Calculated properties

Q: What does PET-OMat-S+D3(BJ) (machine-learned potential) give for chalcopyrite AgInS2 (I-42d)?
A: The volume is 24.2 Å^3/atom.
As measured, it has a volume of 24.16 Å³/atom (diffraction).

Task: estimate the r2SCAN result for the (10-10) surface of wurtzite CdSe (P63mc) (7.6 Å film).
Answer: electron affinity 4.28 eV
When CdSe (hexagonal, P63mc) is measured, the electron affinity is 4.95 eV.